{"formula": "CGe3Ru4", "sg": "R3, no. 146", "case": "ε_[0001] = +1%, uniaxial", "xc": "PBE", "remark": "doubtful: the gap is so narrow that the bands may be crossed or inverted", "theoretical band-gap energy [eV]": 0.1}
{"formula": "Ge2Ga2Te5", "sg": "P-3m1", "case": "at 1 GPa", "xc": "rVV10", "lattice constant a [angstrom]": 4.173, "lattice constant c [angstrom]": 16.60, "mass density [g/cc]": 6.120, "nearest-neighbor distance averaged over all atoms [angstrom]": 2.872, "shortest Ge–X distance (X in the first shell) [angstrom]": 2.932, "longest Ge–X distance (X = first-shell neighbor) [angstrom]": 3.016}
{"formula": "BrMnN", "sg": "P-6m2, no. 187", "xc": "PBE", "remark": "not the ground state; doubtful: it includes the strain energy of another functional's geometry", "ΔEf [eV atom⁻¹]": -0.2}
{"formula": "Au3LuPtZr", "sg": "Cm, no. 8", "case": "at p = 16 GPa", "xc": "PBEsol", "theoretical band-gap energy [eV]": 0.0}
{"formula": "Hf2N2Zr", "sg": "R3m, no. 160", "xc": "PBE", "lattice constant a [angstrom]": 3.237, "lattice constant c [angstrom]": 23.50, "mass density [g/cc]": 11.12, "nearest-neighbor distance averaged over all atoms [angstrom]": 2.280}
{"formula": "CSi", "sg": "P3m1, no. 156", "xc": "SCAN", "electronic DOS in a window of about ±0.4 eV centered on the Fermi energy [states/eV per atom]": 0.203}
{"formula": "Cd6S7Zn", "sg": "Cm, no. 8", "xc": "PET-OMAD-S (machine-learned potential)", "incompressibility [GPa]": 61}
{"formula": "FeO", "sg": "Fm-3m", "case": "started as I4/mmm", "xc": "r²SCAN", "electronic DOS in a window of about ±0.2 eV centered on the Fermi energy [states/eV per atom]": 0.637, "spin polarisation near the Fermi level [%]": -99.64, "largest local spin magnetic moment μ_spin [μB]": 3.684, "relative energy (rocksalt phase = 0) [meV per atom]": 0.00, "measured": "ordered moment 4.03 μB (for Fe, for the composition Fe₀.₉₉O, at 8 K, by neutron diffraction, on a powder)"}
{"formula": "vacancy-ordered double perovskite Cs2I6Zr", "xc": "r²SCAN", "remark": "doubtful", "conduction-band effective mass [m₀]": 1.26}
{"formula": "brucite H2MgO2", "case": "under +2.25% shear between [0001] and [1-100]", "xc": "rev-vdW-DF2", "remark": "doubtful; without LO-TO splitting", "highest optical phonon frequency at Γ [1/cm]": 3622, "measured": "unstrained H2MgO2 (brucite, P-3m1): highest zone-centre phonon 3698 cm⁻¹ (A2u O-H stretching mode, IR-active)"}
{"formula": "As2Ga3Sb", "sg": "P3m1, no. 156", "xc": "PET-OMat-S (machine-learned potential)", "volume per atom [Å^3/atom]": 26}
{"formula": "SeTeW", "case": "freestanding sheet, ε_biax = -1% in plane", "xc": "PBE", "conduction-band effective mass [m₀]": 0.54}
{"formula": "ClRb", "sg": "Pm-3m, no. 221", "case": "under biaxial strain of +3% in the (111) plane, other dimensions fixed", "xc": "PBE", "nearest-neighbor distance averaged over all atoms [angstrom]": 3.464, "shortest Cl–X distance (X in the first shell) [angstrom]": 3.464, "longest Cl–X distance (X = first-shell neighbor) [angstrom]": 3.557}
{"formula": "WMoO6", "sg": "P21", "xc": "PBEsol", "remark": "doubtful", "harmonic mean of the directional hole effective masses [m₀]": 1.680}
{"formula": "Al2NP", "sg": "P-6m2, no. 187", "xc": "LDA", "remark": "doubtful: the cell is unstable against strain in DFT", "stiffness matrix element C11 [GPa]": 168.6, "stiffness matrix element C12 [GPa]": 227.8, "stiffness matrix element C13 [GPa]": 33.50, "stiffness matrix element C33 [GPa]": 53.43, "stiffness matrix element C44 [GPa]": 12.10}
{"formula": "HfWSi2", "sg": "P4/mmm", "xc": "PET-OMAD-S (machine-learned potential)", "G_Hill [GPa]": 29.31, "Hill Young's modulus EH [GPa]": 83.21, "ν_VRH": 0.419, "isotropic aggregate VP [km/s]": 4.354, "shear sound speed (polycrystalline) [km/s]": 1.623, "θD from the mean sound velocity [K]": 219.4}
{"formula": "AsGa3P2", "sg": "Cc, no. 9", "case": "(001) in-plane biaxial strain of -2%", "xc": "LDA", "harmonic mean of the directional hole effective masses [m₀]": 0.169}
{"formula": "S2Ti", "sg": "P-3m1, no. 164", "case": "under biaxial strain of +3% in the (0001) plane, other dimensions fixed", "xc": "LDA", "min. optical phonon freq. at Γ (imag. as negative) [1/cm]": 143.2}
{"formula": "BrPW", "case": "freestanding sheet", "xc": "r²SCAN", "remark": "doubtful", "electron affinity [eV]": 5.7}
{"formula": "ZrPt2Se6", "sg": "P-3m1", "case": "+2% uniaxial strain along [1-100]", "xc": "PBE+D3(BJ)", "electronic DOS in a window of about ±0.2 eV centered on the Fermi energy [states/eV per atom]": 0.152, "energy relative to the unstrained structure [meV per atom]": 3.178, "uniaxial stress σ (positive in tension) [GPa]": 2.401}
{"formula": "MgO3Zn2", "sg": "I-4m2, no. 119", "xc": "MACE-MPA-0 (machine-learned potential)", "ΔEf [eV atom⁻¹]": -2.0}
{"formula": "Sn2S3Se", "sg": "Cm", "case": "-0.75% biaxial strain in the (100) plane", "xc": "PBE+D3", "theoretical min. direct gap [eV]": 1.150}
{"formula": "GaSb", "sg": "I-4m2, no. 119", "case": "ε_[110] = -1.5%, uniaxial", "xc": "RPBE", "electronic DOS in a window of about ±0.2 eV centered on the Fermi energy [states/eV per atom]": 0.426, "average Fermi velocity [10⁵ m/s]": 11.25, "uniaxial stress σ (positive in tension) [GPa]": -1.350}
{"formula": "VPtNi2Si4", "sg": "Pm", "xc": "LDA", "magnetic moment per atom [Bohr magnetons per atom]": 0.0}